DFT results

When Hf2TiSe4Te2 in C2/m is calculated with rev-vdW-DF2 (remark: doubtful), the density of states within about 0.4 eV of the Fermi level is 0.318 states/eV per atom.
When the (010) facet of BeZn2S3 in Imm2 (11.0 Å thick layer) is calculated with r²SCAN, the electron affinity is 2.78 eV.
We ran HSE06 on MgPt5Zn4 in P4/mmm (remark: doubtful: it includes the strain energy of another functional's geometry) and found that its formation energy is -0.78 eV per atom.
We ran PBEsol on the (100) surface of CsCo2S2 in I4/mmm (3.7 Å film) and found that its magnetic moment is 0.20 μB per atom.
We ran r2SCAN+D3(BJ) on a nanosheet of Y2CBr2 in R-3m (thickness of 2 layers) and found that its calculated smallest direct gap is 1.224 eV.
We ran HSEsol on a Se_I center (site 1 of 2) in CsCrI3 in Pbcn (1 out of 24) and found that its net spin moment of the cell is 31 μB and its largest spin moment on one atom is 3.815 μB.
We ran r²SCAN on the (100) facet of Zn2Ge3O8 in C2/m (4.8 Å thick layer) and found that its calculated band gap is 3.53 eV.
Experiment gives undoped AgAlO2 (Pna21) a band gap of 2.8 eV (powder). We ran r2SCAN0 on Y substituting for Ag in AgAlO2 in Pna21 (1 in 8) (remark: doubtful) and found that its calculated widest gap near the Fermi level is 1.933 eV.
When Zr3Fe2Cu in P4/mmm is calculated with EAM (force field), the volume is 15.8 Å³ per atom.
We ran r²SCAN on a neutral Va_Ir center (site 2 of 3) in Ta3Ir5 in Cmmm (32-site supercell) and found that its density of states within about 0.4 eV of the Fermi level is 0.613 states/eV per atom.
When a (100) thin film of TiNi2Al5 (film thickness ~8 Å, plane indexed on the ordered lattice, Si replacing the outermost Al atoms) is calculated with HSE06, the calculated band gap is 0.00 eV.
When a C_N center in Ti2InN in R3m (1 out of 7) is calculated with BEEF-vdW (remark: doubtful: the average over energy may be far from the value at the Fermi level itself, and can even change the other way), the density of states within about 0.4 eV of the Fermi level is 0.542 states/eV per atom.